{"formula": "intermetallic Ni₃In", "sg": "P6₃/mmc, No. 194", "case": "under biaxial strain of +1.5% in the (0001) plane", "xc": "PBEsol", "lattice parameter a [Å]": 5.345, "cell parameter along the c axis [Å]": 4.117, "volumetric mass density [g/cm^3]": 9.483, "avg. NN distance r_NN [Å]": 2.526, "d_min(Ni–first shell) [Å]": 2.488, "longest Ni bond length in the first coordination shell [Å]": 2.857, "lab value": "unstrained Ni3In (P63/mmc): a = 5.332, c = 4.234 Å"}
{"formula": "lanthanum nickel nitride (La₃Ni₂N₆)", "sg": "I4/mmm, No. 139", "case": "under an applied pressure of 6 GPa", "xc": "r2SCAN", "lattice parameter a [Å]": 3.770, "cell parameter along the c axis [Å]": 19.93, "volumetric mass density [g/cm^3]": 7.249, "avg. NN distance r_NN [Å]": 2.042, "d_min(La–first shell) [Å]": 2.417, "longest La bond length in the first coordination shell [Å]": 2.684}
{"formula": "beryllium zinc sulfide (Be₂Zn₅S₇)", "sg": "R3m, No. 160", "case": "under biaxial strain of +3% in the (0001) plane", "xc": "HSE06", "lattice parameter a [Å]": 3.831, "cell parameter along the c axis [Å]": 63.33, "volumetric mass density [g/cm^3]": 3.524, "avg. NN distance r_NN [Å]": 2.267, "d_min(S–first shell) [Å]": 2.087, "longest S bond length in the first coordination shell [Å]": 2.352}
{"formula": "MgGeAs₂", "sg": "I4̄2d, No. 122", "case": "under an applied pressure of 0.5 GPa", "xc": "PBEsol", "lattice parameter a [Å]": 5.959, "cell parameter along the c axis [Å]": 11.01, "volumetric mass density [g/cm^3]": 4.193, "avg. NN distance r_NN [Å]": 2.476}
{"formula": "lithium sulfide (LiS₈)", "sg": "Cm, No. 8", "case": "under an applied pressure of 4.5 GPa", "xc": "r2SCAN", "lattice parameter a [Å]": 9.963, "b-axis lattice constant [Å]": 7.231, "cell parameter along the c axis [Å]": 6.007, "volumetric mass density [g/cm^3]": 2.551, "avg. NN distance r_NN [Å]": 1.943, "d_min(S–first shell) [Å]": 1.875}
{"formula": "Rb2Na3Br5", "sg": "C2/m", "xc": "r2SCAN", "lattice parameter a [Å]": 15.72, "b-axis lattice constant [Å]": 4.495, "cell parameter along the c axis [Å]": 11.25, "volumetric mass density [g/cm^3]": 3.265, "avg. NN distance r_NN [Å]": 2.999, "lattice angle β of the conventional cell [degrees]": 125.1}
{"formula": "α-tetrathiafulvalene (C6H4S4)", "sg": "P21/c", "case": "+0.5% biaxial strain in the (001) plane", "xc": "r2SCAN+D3(BJ)", "lattice parameter a [Å]": 7.292, "b-axis lattice constant [Å]": 3.914, "cell parameter along the c axis [Å]": 13.63, "volumetric mass density [g/cm^3]": 1.777, "avg. NN distance r_NN [Å]": 1.307, "d_min(H–first shell) [Å]": 1.080, "lab value": "C6H4S4 (P21/c): a = 7.352, b = 4.018, c = 13.901 Å (single crystal, 290 K, single-crystal X-ray diffraction, on the paper's own axes)"}
{"formula": "intermetallic Na₆CdSn₂", "sg": "C2/m, No. 12", "case": "under biaxial strain of -3% in the (100) plane", "xc": "r2SCAN", "lattice parameter a [Å]": 10.41, "b-axis lattice constant [Å]": 5.292, "cell parameter along the c axis [Å]": 9.074, "volumetric mass density [g/cm^3]": 3.257, "avg. NN distance r_NN [Å]": 3.002, "d_min(Na–first shell) [Å]": 3.101}
{"formula": "hexagonal Gd2O3", "sg": "P-3m1", "case": "-0.8% biaxial strain in the (11-20) plane", "xc": "PBEsol", "lattice parameter a [Å]": 3.691, "cell parameter along the c axis [Å]": 5.787, "volumetric mass density [g/cm^3]": 8.747, "avg. NN distance r_NN [Å]": 2.292, "d_min(Gd–first shell) [Å]": 2.227, "longest Gd bond length in the first coordination shell [Å]": 2.584, "lab value": "unstrained Gd2O3 (body-centred cubic, Ia-3): density = 7.407 g/cm³ (288 K)"}
{"formula": "Sb₃AsS₃", "sg": "R3̄m, No. 166", "case": "under biaxial strain of -0.75% in the (0001) plane", "xc": "r2SCAN+D3(BJ)", "lattice parameter a [Å]": 3.889, "cell parameter along the c axis [Å]": 79.85, "volumetric mass density [g/cm^3]": 5.110, "avg. NN distance r_NN [Å]": 2.694, "d_min(Sb–first shell) [Å]": 2.652, "longest Sb bond length in the first coordination shell [Å]": 2.882}
{"formula": "Pd8SbP2", "sg": "C2/m", "case": "-0.75% biaxial strain in the (100) plane", "xc": "r2SCAN", "lattice parameter a [Å]": 7.424, "b-axis lattice constant [Å]": 10.74, "cell parameter along the c axis [Å]": 4.355, "volumetric mass density [g/cm^3]": 10.23, "avg. NN distance r_NN [Å]": 2.407, "d_min(Pd–first shell) [Å]": 2.326}
{"formula": "C₆H₁₅N₃O₇", "sg": "P2₁, No. 4", "xc": "rVV10", "lattice parameter a [Å]": 7.586, "b-axis lattice constant [Å]": 5.467, "cell parameter along the c axis [Å]": 12.78, "volumetric mass density [g/cm^3]": 1.517, "avg. NN distance r_NN [Å]": 1.130, "lattice angle β of the conventional cell [degrees]": 94.90, "lab value": "a = 7.851, b = 5.441, c = 12.806 Å (X-ray diffraction, on the paper's own axes)"}
{"formula": "Ta₄Nb₂Zr₂SiGe₃", "sg": "I4mm, No. 107", "case": "uniaxial strain ε = +0.8% along [001]", "xc": "r2SCAN", "lattice parameter a [Å]": 5.362, "cell parameter along the c axis [Å]": 14.91, "volumetric mass density [g/cm^3]": 10.37, "avg. NN distance r_NN [Å]": 2.722, "d_min(Ge–first shell) [Å]": 2.728, "longest Ge bond length in the first coordination shell [Å]": 2.787}
{"formula": "La4O3", "sg": "I4/mmm", "case": "-0.5% biaxial strain in the (001) plane", "xc": "r2SCAN", "lattice parameter a [Å]": 5.103, "cell parameter along the c axis [Å]": 10.61, "volumetric mass density [g/cm^3]": 7.258, "avg. NN distance r_NN [Å]": 2.553, "d_min(La–first shell) [Å]": 2.552, "longest La bond length in the first coordination shell [Å]": 2.652}
{"formula": "aluminum hafnium niobium oxide (AlHf₂NbO₈)", "sg": "I4̄m2, No. 119", "xc": "HSE06", "lattice parameter a [Å]": 6.701, "cell parameter along the c axis [Å]": 6.376, "volumetric mass density [g/cm^3]": 7.016, "avg. NN distance r_NN [Å]": 1.837, "d_min(O–first shell) [Å]": 1.765, "longest O bond length in the first coordination shell [Å]": 1.810}
{"formula": "Ga₅As₂Sb₃", "sg": "R3m, No. 160", "xc": "r2SCAN", "lattice parameter a [Å]": 4.212, "cell parameter along the c axis [Å]": 51.59, "volumetric mass density [g/cm^3]": 5.429, "avg. NN distance r_NN [Å]": 2.535}